1. Heusler FeCo2In in Fm-3m, #225, (001)-plane biaxial strain: +3%: PBEsol net magnetization 1.3 μ_B/atom
2. cubic perovskite SrRuO3: HSE06 (remark: not the ground state) net magnetization 0.4 μ_B/atom [lab value: SrRuO3 (orthorhombic distorted perovskite (GdFeO3 type), Pnma): saturation moment per atom = 0.28 μB (high-field magnetization)]
3. orthorhombic FePt2Cu in Pmmm, #47, uniaxial [010] strain of +1%: PBE net magnetization 0.0 μ_B/atom
4. rhombohedral K2ReCl3Br3 in R3m, #160: HSE06@PBE net magnetization 0.3 μ_B/atom
5. monoclinic MnCr2S4 in C2/m, #12, uniaxial [010] strain of -1.2%: PBEsol net magnetization 0.2 μ_B/atom [lab value: unstrained MnCr2S4 (spinel, Fd-3m): saturation moment per atom = 0.171 μB (canted Yafet-Kittel spin structure)]
6. orthorhombic FeNi3B2 in Fmm2, #42, uniaxial [010] strain of +1%: AM05 (remark: not the ground state) net magnetization 0.3 μ_B/atom
7. monoclinic CaHfMn4Si4 in C2/m, #12: r2SCAN net magnetization 0.8 μ_B/atom
8. Fe3S4 in Fd-3m: PBEsol net magnetization 0.3 μ_B/atom
9. orthorhombic MnFePtNi in Pmmm, #47: r2SCAN net magnetization 2.1 μ_B/atom
10. tetragonal CrTaC2 in P4/mmm, #123: rSCAN net magnetization 0.6 μ_B/atom
11. rhombohedral Eu3FeZn5 in R-3, #148: PBE+U net magnetization 2.2 μ_B/atom
12. trigonal WMo2VS8 in P3m1, #156: PBE+D3(BJ) net magnetization 0.1 μ_B/atom
13. CrSi2 in Fm-3m: WC net magnetization 0.8 μ_B/atom
14. monoclinic Cr2VAs2I2 in C2/m, #12, +2.4% axial strain along [001] at fixed cross-section: PBEsol net magnetization 1.3 μ_B/atom
15. monoclinic Zr2TiMoS8 in P2/m, #10, fixed Zr2TiMoSe8 cell: LDA net magnetization 0.0 μ_B/atom
16. trigonal Fe2Co5Cu3 in P3m1, #156, fixed Fe2Co5Pd3 cell: PBEsol net magnetization 1.3 μ_B/atom
17. orthorhombic Mn3Co3Sn2 in Amm2, #38: PBE net magnetization 1.4 μ_B/atom
18. orthorhombic BaYNiO4 in Pnma, #62: r2SCAN net magnetization 0.1 μ_B/atom
19. rhombohedral CrCl3: r2SCAN net magnetization 0.0 μ_B/atom [lab value: saturation moment per atom = 0.75 μB (rhombohedral low-temperature phase, in a saturating field, 2 K, magnetization)]
20. rhombohedral CuAuReCl6 in R3, #146: LDA net magnetization 0.3 μ_B/atom
21. rhombohedral RuCo3GeSi3 in R3, #146: PBEsol net magnetization 0.1 μ_B/atom
22. LiCoF4 in P21/c: PBE net magnetization 0.0 μ_B/atom
23. K2La2V3O10 in I4/mmm: PBE net magnetization 0.1 μ_B/atom
24. tetragonal IrCo2NiCu4 in P4/mmm, #123, fixed IrCo2NiAl4 cell: PBEsol net magnetization 0.5 μ_B/atom